We ran DFT (r2SCAN) on niobium digermanide (#139) ((001) in-plane biaxial strain of -1.5%) and found that its volume is 15.9 Å³ per atom.
When V3C (Pmmn) is calculated with DFT-PBEsol, the volume is 11.4 Å³ per atom.
We ran hybrid DFT (HSE06) on HgZn5Se2Te4 (P3m1) and found that its volume is 28.0 Å³ per atom.
We ran DFT (LDA) on SnSr2I6 (#166) (pressurized to 2 GPa) and found that its volume is 37.1 Å³ per atom.
When KMg4PAs2 (P4/mmm) (at 1 GPa) is calculated with DFT (r2SCAN), the volume is 23.9 Å³ per atom.
We ran HSE06+D3 on CH3Cl (#36) (pressurized to 4.5 GPa) and found that its volume is 9.4 Å³ per atom.
When Co2RuMgC (#123) ((001) in-plane biaxial strain of +3%) is calculated with DFT (r2SCAN) (remark: doubtful: the cell isn't fully relaxed), the volume is 12.2 Å³ per atom.
We ran PET-MAD-S 1.6+D3(BJ) (machine-learned potential) on Xe (P63/mmc) (at 2 GPa) and found that its volume is 47.3 Å³ per atom.
We ran DFT (r2SCAN) on Bi4LiPt3Sr2 (#115) and found that its volume is 25.8 Å³ per atom.
When Ni9ZnSb2 (P4/mmm) is calculated with DFT-PBEsol, the volume is 11.9 Å³ per atom.
We ran HSE06+D3 on carbon tetraiodide (#121) ([110] axis strained uniaxially by +1.6%) and found that its volume is 41.1 Å³ per atom.
We ran rev-vdW-DF2 on ytterbium oxychloride (#166) ([11-20] axis strained uniaxially by -2%) and found that its volume is 18.0 Å³ per atom.
We ran r²SCAN+rVV10 on KPb2F5 (I4/mmm) and found that its volume is 17.0 Å³ per atom.
We ran DFT-PBEsol on Au4In3Sb (P2/c) (remark: doubtful: it relaxed to a cell whose proportions differ from the given one's by over 8%) and found that its volume is 21.2 Å³ per atom.
We ran DFT-PBEsol on gallium antimonate (#30) and found that its volume is 10.7 Å³ per atom.
We ran r²SCAN+D3(BJ) on AgCuZn4 (C2/m) (-3% biaxial strain in the (100) plane) and found that its volume is 13.4 Å³ per atom.
We ran optB88-vdW on indium fluoride (#167) ((0001) in-plane biaxial strain of -0.75%) and found that its volume is 14.2 Å³ per atom. In experiments on unstrained InF3 (R-3c), the volume is 15.19 Å³/atom (diffraction).
We ran DFT (r2SCAN) on Ga2AlIn5PAs7 (#6) ((100) in-plane biaxial strain of -4.5%) and found that its volume is 24.4 Å³ per atom.
We ran MACE-MPA-0 (machine-learned potential) on Al4N3P (#8) and found that its volume is 12.9 Å³ per atom.
We ran PET-OMat-S (machine-learned potential) on SnIn7Au4Rh2 (#6) and found that its volume is 23.0 Å³ per atom.
We ran SCC-DFTB (tight binding) on Ag (Im-3m) (at 2.5 GPa) and found that its volume is 18.8 Å³ per atom. Experimentally, Ag (Fm-3m) at ambient pressure has a volume of 17.05 Å³/atom (293 K, diffraction).
We ran DFT (r2SCAN) on CdH2F4 (#70) and found that its volume is 10.3 Å³ per atom.
We ran rVV10 on MoMn2SeTe5 (#8) (remark: doubtful) and found that its volume is 25.1 Å³ per atom.
When V3WO8 (#65) ((001) in-plane biaxial strain of +2%) is calculated with DFT (r2SCAN), the volume is 10.6 Å³ per atom.